First-principles data

Formula & Symmetry & Case & Method & Remark & Result & experimental value \\
\hline
BeCdSi2P4 & I-4 & - & r²SCAN & - & modulus of rigidity (G) 56 GPa; E 139 GPa & - \\
defect chalcopyrite HgAl2S4 & - & - & r²SCAN & - & incompressibility 44 GPa & - \\
iron(III) titanate & Cmcm & - & HSE06 (on a learned potential's structures, which DFT didn't relax again where its forces were small, with any size correction from that potential's own relaxations, and in HSE06's lattice) & - & HSE06 migration barrier of interstitial Cu along the lowest-energy path 0.581 eV & - \\
ZnIn2GeN4 & Pc & (110) surface & r²SCAN & may be polar & specific surface energy 1.55 J/m² & - \\
Ca2Rh3Si5 & C2/c & (11-1) face & r²SCAN & - & work function 3.93 eV & - \\
Hf6CN2 & C2/m & (110) face & r²SCAN & - & work function 3.25 eV & - \\
ZrPdGa2 & Pnma & (110) face & r²SCAN & - & specific surface energy 1.63 J/m² & - \\
MgAg6Zn6 & R-3 & (4-3-11) face & r²SCAN & - & specific surface energy 0.96 J/m² & - \\
Cu8Ti15GeO40 & P1 & - & HSE & - & volume per atom 10.5 Å³/atom & - \\
BaPd2SnSb & P21/m & - & r²SCAN & - & formation energy per atom -0.83 eV atom⁻¹ & - \\
Zn4O(AsO4)2 & P21/c & - & r²SCAN & - & calculated density 5.15 g cm⁻³; E_hull (compound itself excluded from the hull) 0 meV per atom; cohesive energy per atom 4.02 eV atom⁻¹ & - \\
CsTbCdTe3 & Cmcm & - & HSE06+D3 & - & volume per atom 34.9 Å³/atom & volume 37.03 Å³/atom (293 K, diffraction) \\
Ag2MgGeSe4 & I-4 & interstitial H & the study of a defect (r2SCAN+rVV10, against HSE06's band edges) & - & formation energy of the defect with the Fermi level at mid-gap, under growth conditions that favour it 1.43 eV & - \\
La2FeGaO6 & P21/c & (111) surface & r2SCAN+U & - & ionization energy 5.71 eV & - \\
Zr4Al3 & P6/mmm & - & r²SCAN & - & volume per atom 19.8 Å³/atom & - \\
copper silver sulfide & Pnma & - & r²SCAN & - & incompressibility 48 GPa & - \\
Ba16Ag8Sc7AlO32 & I4/mmm & (111) face & r²SCAN & - & specific surface energy 0.89 J/m² & - \\
Rb4LaBi(IO3)10 & C2 & - & r2SCANh & - & magnetization M 0.00 μB/atom & - \\
Th2Se5 & Pbcn & - & r²SCAN & - & magnetization M 0.00 μB/atom & - \\
AgRhS2 & R3m & - & r2SCAN with spin-orbit coupling & - & r2SCAN spin splitting at the valence band maximum 40 meV; r²SCAN spin-splitting energy ΔE at the CBM 16 meV; valley splitting at the valence band maximum (r2SCAN) 40 meV & - \\
Ta6Mo5Ni & Immm & (011) face, non-spin-polarized & r²SCAN & - & specific surface energy 3.10 J/m² & - \\
defect chalcopyrite zinc aluminum telluride & - & - & HSE & - & calculated smallest valence-to-conduction band separation at the same k-point 2.55 eV; calculated SOC-corrected band gap 2.17 eV & - \\
Mg16ZrSn15O48 & R3 & - & r2SCANh & - & magnetization M 0.00 μB/atom & - \\
calcium metavanadate & C2/m & - & r²SCAN & - & formation energy per atom -2.83 eV atom⁻¹ & formation enthalpy -2329.3 kJ/mol (single crystal, 298 K) \\
Ba2Ir2Sn & C2/c & - & r²SCAN & - & modulus of rigidity (G) 28 GPa; E 74 GPa & - \\
fcc aluminium & - & non-spin-polarized & r²SCAN & - & formation energy per atom 0.00 eV atom⁻¹ & - \\
Nb6Cr7 & R-3m & - & r²SCAN & - & calculated density 7.96 g cm⁻³; E_hull (compound itself excluded from the hull) 160 meV per atom; cohesive energy per atom 4.69 eV atom⁻¹; DOS at EF 0.93 per eV per atom & - \\
NaLa8Ag7O16 & P-1 & (213) face & r²SCAN & - & ionization energy 4.73 eV & - \\
aluminum orthoarsenate & Cmmm & - & r²SCAN & - & volume per atom 8.9 Å³/atom & AlAsO4 (P3121): volume 13.63 Å³/atom (293 K, diffraction) \\
aurous iodide & P42/ncm & - & r2SCAN+rVV10 & - & calculated density 8.43 g cm⁻³; E_hull (compound itself excluded from the hull) 4 meV per atom; cohesive energy per atom 2.66 eV atom⁻¹ & density 8.25 g/cm³ (293 K, pycnometry), cohesive energy 501 kJ/mol (heats of formation) \\
C40 vanadium disilicide & - & - & r2SCAN+rVV10 & - & calculated density 4.77 g cm⁻³; E_hull (compound itself excluded from the hull) -133 meV per atom; cohesive energy per atom 5.35 eV atom⁻¹; DOS at EF 0.53 per eV per atom & density 4.7 g/cm³ (hexagonal) \\
In26AsN27 & F-43m & - & r2SCANh & - & calculated density 6.87 g cm⁻³; E_hull (compound itself excluded from the hull) 61 meV per atom & - \\